Computed values

formula & symmetry & lab value & theory & volume per atom [Å³ per atom] \\
\hline
CaHI & P4/nmm & volume = 24.70 Å³/atom (diffraction) & optB86b-vdW & 23.2 \\
YRbTe2 & P63/mmc & - & HSE06 & 37.6 \\
Ga3SbSe2Br2 & Imm2 & - & r2SCAN+rVV10 & 28.5 \\
CaAl2Ge2 & P-3m1 & volume = 21.68 Å³/atom (293 K, diffraction) & r²SCAN & 21.5 \\
Zr2CI2 & P-3m1 & - & r2SCAN+rVV10 & 22.9 \\
W2TaC & I4/mmm & - & r2SCANh & 13.9 \\
Na2TiO3 & C2/c & - & r2SCAN+rVV10 & 10.8 \\
Re3Ge3As4 & Im-3m & - & r²SCAN & 16.9 \\
NbGaOCl5 & P-1 & - & r²SCAN & 29.4 \\
InBaTl3I6 & I4mm & - & r²SCAN & 41.5 \\
CdTl2SiTe4 & I-42m & - & PBEsol & 30.3 \\
ThTe3 & Cmcm & - & optB88-vdW & 32.5 \\
Na5SnTe & P63/mmc & - & r²SCAN & 31.9 \\
SnNaCl3 & R3c & - & r2SCAN+rVV10 & 28.3 \\
Cs2AgYCl6 & Fm-3m & - & r2SCAN+rVV10 & 30.0 \\
SnPbKH & P3m1 & - & r2SCAN+rVV10 & 28.5 \\